Computed values

Compound; Space group; System; Theory; Atomic volume [Å³ per atom]; experiment
D019 YMg3; P63/mmc; -; revTPSS; 25; -
Zr2V3Mn; R-3m; -; DFT (LDA); 15; -
ordered In₀.₂₅Ga₀.₅Al₀.₂₅; R3̄m; -; DFT-HSE06; 20; -
beta-SiC; -; -; DFT-PBEsol; 10; volume = 10.35 Å³/atom (diffraction)
Pb3CdTe4; Pmmm; -1% biaxial strain in the (001) plane; DFT-HSE06; 33; -
BeZn3O4; I-42m; at 7.5 GPa; DFT-PBEsol; 10; -
TaMo₃CN; Cm; -; DFT-PBEsol; 12; -
CuHf₂As₃; P4̄m2; -; DFT-HSE06; 18; -